First-principles data

[HSE06] KGa3O5 (space group Pna2_1, orthorhombic): calculated least direct gap = 4.07 eV, calculated band gap with spin-orbit coupling = 4.07 eV
[HSE06] Ca2LaAl3Sn2O12 (space group I4_1/acd, tetragonal): calculated least direct gap = 5.55 eV, calculated band gap with spin-orbit coupling = 5.55 eV
[HSE06] Ca2Lu2O5 (space group R-3m, rhombohedral): calculated least direct gap = 5.31 eV, density = 6.83 g/cm³, energy above competing phases = 128 meV/atom
[HSE06] Li14MnO8H (space group Cm): calculated least direct gap = 3.72 eV
[HSE06] CdSb2O4 (space group P4_2/mbc, tetragonal): calculated least direct gap = 3.73 eV, calculated band gap with spin-orbit coupling = 3.70 eV, density = 5.48 g/cm³, energy above competing phases = 9 meV/atom
[r2SCANh] InGaF4 (space group Pnma): calculated least direct gap = 2.87 eV, density = 5.01 g/cm³, energy above competing phases = 3 meV/atom
[HSE06] TiMoN4H2 (space group Pm, monoclinic): calculated least direct gap = 1.91 eV
[r2SCAN+U] Ac3FeAl2O9 (space group C2/m, monoclinic): calculated least direct gap = 2.87 eV
[r2SCANh] ZnIn2SnSb4 (space group I-42m, tetragonal): calculated least direct gap = 0.49 eV, density = 5.65 g/cm³, energy above competing phases = 6 meV/atom
[HSE06] K4MgBr6 (space group R-3c, rhombohedral): calculated least direct gap = 5.44 eV
[HSE06] Hg3CdTe2S2 (space group C2, monoclinic): calculated least direct gap = 0.45 eV, calculated band gap with spin-orbit coupling = 0.31 eV
[HSE06] RbCaAl3Si5O16 (space group P3, trigonal): calculated least direct gap = 5.00 eV
[HSE06] Y3Ga3V2O12 (space group Ia-3d, cubic): calculated least direct gap = 3.15 eV, calculated band gap with spin-orbit coupling = 3.15 eV
[HSE06] LaRhO3 (lanthanum rhodate) (space group Pbcm, orthorhombic): calculated least direct gap = 2.26 eV, calculated band gap with spin-orbit coupling = 2.22 eV, density = 7.84 g/cm³, energy above competing phases = 17 meV/atom [experimental value: LaRhO3 (Pnma): band gap = 1.6 eV, band gap = 1.35 eV; LaRhO3 (perovskite, Pnma): density = 7.866 g/cm³ (from unit-cell volume)]
[HSE06] stannite copper cadmium germanium selenide (space group I-42m, tetragonal): calculated least direct gap = 0.93 eV, calculated band gap with spin-orbit coupling = 0.85 eV, density = 5.58 g/cm³, energy above competing phases = -13 meV/atom [experimental value: band gap = 1.2 eV (tetragonal stannite, single crystal, 300 K, optical absorption), band gap = 1.29 eV (300 K), density = 5.45 g/cm³ (α, stannite type)]
[HSE06] Cd3Zn7Al4Se15 (space group Cm, monoclinic): calculated least direct gap = 2.67 eV
[HSE06] double perovskite La2MgGeO6: calculated least direct gap = 6.24 eV, density = 6.69 g/cm³, energy above competing phases = 3 meV/atom
[HSE06] SiO2 (silica) (space group I-42d, tetragonal): calculated least direct gap = 7.47 eV [experimental value: SiO2 (P42/mnm): optical gap = 8.75 eV (single crystal, 290 K, optical absorption threshold)]
[HSE06] Li2PbTeO6 (space group R-3, rhombohedral): calculated least direct gap = 3.45 eV, calculated band gap with spin-orbit coupling = 3.40 eV
[r2SCAN] CdSb2O6 (space group P-31m): calculated least direct gap = 2.76 eV
[HSE06] SrLaAlTiO6 (space group R3): calculated least direct gap = 4.67 eV, calculated band gap with spin-orbit coupling = 4.61 eV
[HSE06] La2Pd2O7 (space group Fd-3m, cubic): calculated least direct gap = 2.53 eV, calculated band gap with spin-orbit coupling = 2.03 eV
[HSE06] HfTi2O6 (space group I41/amd): calculated least direct gap = 3.83 eV
[HSE06] Ba2HfO4 (space group I4/mmm, tetragonal): calculated least direct gap = 5.05 eV
[HSE06] Na2GeO3 (sodium germanate) (space group C2/m, monoclinic): calculated least direct gap = 5.24 eV
[HSE06] MgHg2Se2S (space group Cmc2_1, orthorhombic): calculated least direct gap = 1.28 eV
[HSE06] Na3Li3Sb2 (space group P-4m2): calculated least direct gap = 1.29 eV
[HSE06] Ba2AcSF5 (space group P4/nmm): calculated least direct gap = 3.33 eV
[r2SCAN+rVV10] B5C6N5 (space group Cm): calculated least direct gap = 1.07 eV
[PBE0] monoclinic calcium carbide-II: calculated least direct gap = 4.78 eV, density = 2.20 g/cm³, energy above competing phases = 89 meV/atom [experimental value: density = 2.17 g/cm³ (II, X-ray density)]
[HSE06] BaPr2Sc2O7 (space group P4_2/mnm, tetragonal) (remark: 4f levels left out): calculated least direct gap = 5.30 eV
[HSE06] LiCaTeI (space group P-3m1, trigonal): calculated least direct gap = 4.31 eV